Simulation summary

Task: estimate the HSE06 result for SnGaAlMgAs4 [I-4] (at 1 GPa).
Answer: wavenumber of the lowest-lying optical phonon at the Brillouin zone centre (negative if imaginary) 74.95 cm^-1

Q: What does PBEsol give for Al2ZnHf [I4/mmm]?
A: The compression modulus is 109 GPa.

Task: estimate the SevenNet-l3i5+D3(BJ) (machine-learned potential) result for 1T-PtS2 [P-3m1] (biaxially strained by -3% in the (10-10) plane).
Answer: V/N 17.0 A^3/atom
In experiments on unstrained PtS2 (P-3m1), the volume is 18.26 Å³/atom (diffraction).

Task: estimate the SOGGA result for ErSc3In2N6 [P3m1] (remark: doubtful: the cell isn't fully relaxed).
Answer: density of states within about 0.4 eV of the Fermi energy 0.458 states/eV per atom, DOS spin polarization near EF -93.72 % and highest spin magnetic moment among all atomic sites 2.770 μ_B

Task: estimate the HSE06+D3(BJ) result for Si3GeS4Se4 [P1].
Answer: G_Hill 10.83 GPa, aggregate Young's modulus Y (VRH) 27.35 GPa, highest phonon frequency at q = 0 for the cell used in the calculation 595.3 cm^-1, enthalpy of mixing ΔH_mix from the P21/c end members SiSSe and GeSSe 0.589 meV atom⁻¹ and Poisson's ratio (Voigt–Reuss–Hill average) 0.263

Q: What does LDA give for CdMgTe2 [R3m] ([0001] axis strained uniaxially by -1%)?
A: The calculated minimum direct band gap is 1.099 eV.

Q: What does PBEsol give for GaAl2P3 [P3m1] (+3% uniaxial strain along [0001])?
A: The average strain perpendicular to the loading direction is -0.584 %.

Task: estimate the PET-OMAD-S (machine-learned potential) result for SnPdLa2 [P4/mmm] (remark: doubtful: the cell and its end members may not have kept one structure).
Answer: enthalpy of mixing ΔH_mix from the Pm-3m end members Pd3Sn and La3Sn -224.8 meV atom⁻¹

Q: What does r2SCAN give for Pt4Pd3Si [I4/mmm] (+2.25% shear strain between [110] and [001]) (remark: without LO-TO splitting)?
A: The highest Γ-point phonon frequency is 252 cm^-1.

Q: What does r2SCAN give for Nb6CN5 [Amm2]?
A: The density of states within about 0.4 eV of the Fermi energy is 0.123 states/eV per atom.

Q: What does vdW-DF3-opt2 give for SnPb2STe2 [P3m1] (biaxially strained by -1.6% in the (0001) plane) (remark: doubtful: the gap is so narrow that the bands may be crossed or inverted)?
A: The calculated bandgap energy is 0.10 eV.

Task: estimate the LDA result for half-Heusler RhZrSb (lattice fixed to that of NbRhSb).
Answer: calculated minimum direct band gap 2.320 eV

Q: What does GFN1-xTB (tight binding) give for PbSe2 [Pa-3] (+1.2% biaxial strain in the (111) plane)?
A: The wavenumber of the lowest-lying optical phonon at the Brillouin zone centre (negative if imaginary) is 37.25 cm^-1.

Q: What does DD-r2SCANH give for HgSnSrO2Cl2 [Cm]?
A: The calculated minimum direct band gap is 4.414 eV.

Task: estimate the SCAN result for Y2SbSe [P4/mmm].
Answer: density of states within about 0.2 eV of the Fermi energy 0.348 states/eV per atom and avg. Fermi velocity vF 7.317 10⁵ m/s

Task: estimate the r2SCAN result for Cu2Al3 [I4/mmm] (at 4 GPa).
Answer: V/N 13.5 A^3/atom

Task: estimate the PBEsol result for LuInP2O8 [I-4m2].
Answer: effective mass of electrons 0.48 m0

Q: What does PBEsol give for In3Na3SeS5 [P31m]?
A: The calculated bandgap energy is 1.72 eV.

Task: estimate the PBEsol result for GaInCu2Se4 [I-42m].
Answer: wavenumber of the lowest-lying optical phonon at the Brillouin zone centre (negative if imaginary) 54.59 cm^-1

Task: estimate the PBEsol+D3(BJ) result for AlGa3PAs3 [Amm2] (biaxially strained by -0.75% in the (001) plane).
Answer: total energy per atom referenced to zero strain 0.956 meV atom⁻¹ and mean biaxial stress (tension positive) -0.917 GPa

Task: estimate the r2SCAN+rVV10 result for MoNbS3Se [P3m1] ([11-20] axis strained uniaxially by +1.5%).
Answer: density of states within about 0.2 eV of the Fermi energy 0.486 states/eV per atom, total energy per atom referenced to zero strain 2.234 meV atom⁻¹ and stress along the uniaxial loading direction (positive for tension) 2.425 GPa

Task: estimate the PBEsol result for InPOS3 [P1] (lattice fixed to that of GaPOS3).
Answer: calculated bandgap energy 2.11 eV

Task: estimate the HSEsol result for PtCu3 [P63/mmc].
Answer: calculated bandgap energy 0.00 eV
In the lab, PtCu3 (disordered fcc (A1), Fm-3m) shows a band gap of 0 eV (metallic, no gap).

Q: What does r2SCAN give for MoV [Pm-3m]?
A: The electron-phonon interaction constant lambda is 0.325 and the mean free path le of conduction electrons at 300 K is 11.32 nm.

Task: estimate the PBEsol result for SrAg2GaAl [Imm2].
Answer: wavenumber of the lowest-lying optical phonon at the Brillouin zone centre (negative if imaginary) 47.12 cm^-1

Q: What does PBEsol give for Pb3SiO6 [R-3]?
A: The ΔHf is -1.44 eV/atom.

Q: What does PBEsol+D4 give for cubic CeO2 (shear strain of +3% between the [001] and [110] directions)?
A: The ε(0) is 27.7.
In the lab, unstrained CeO2 (cubic, Fm-3m) shows a static permittivity of 26.

Task: estimate the r2SCAN result for GaSnAgF6 [P312] (biaxially strained by -3% in the (11-20) plane).
Answer: total energy per atom referenced to zero strain -1.443 meV atom⁻¹ and mean biaxial stress (tension positive) 0.260 GPa

Q: What does HSE06 give for PdPt [R-3m]?
A: The wavenumber of the lowest-lying optical phonon at the Brillouin zone centre (negative if imaginary) is 46.03 cm^-1.

Q: What does SevenNet-l3i5 (machine-learned potential) give for Ba3TiSn2O9 [P-3m1]?
A: The ΔHf is -2.49 eV/atom.

Q: What does HSE06 give for CrZnF6 [R-3] (remark: without LO-TO splitting)?
A: The highest Γ-point phonon frequency is 670 cm^-1.

Task: estimate the PET-OMat-S (machine-learned potential) result for AlZn2AuY4 [R-3m].
Answer: wavenumber of the lowest-lying optical phonon at the Brillouin zone centre (negative if imaginary) 55.53 cm^-1